Formula, Space group, System, Method, V/N [Å^3/atom], expt.
Hg4ZnSe5, R3m, -1% uniaxial strain along [0001], PBE, 29.4, -
EuCuAl, Amm2, -, PBE+U, 20.9, -
rhombohedral RuCo2PtSi8, R3m, -3% isotropic strain within the (0001) plane, SevenNet-0 (machine-learned potential), 13.9, -
Pb3Sn2S2Se3, R3m, +3% biaxial strain in the (001) plane, PBEsol, 27.2, -
orthorhombic Ta2MoSi6, Immm, -, PET-OMat-S (machine-learned potential), 14.4, -
orthorhombic InGaSeTe, Fmmm, +1.5% strain applied along the [010] axis, PET-OMAD-S (machine-learned potential), 27.0, -
tetragonal SnSi4C5, I-4m2, +1.5% isotropic strain within the (100) plane, PET-OMAD-S (machine-learned potential), 11.6, -
hexagonal TaC, P6_3/mmc, -, LDA, 12.6, TaC (Fm-3m): volume = 11.04 Å³/atom (diffraction)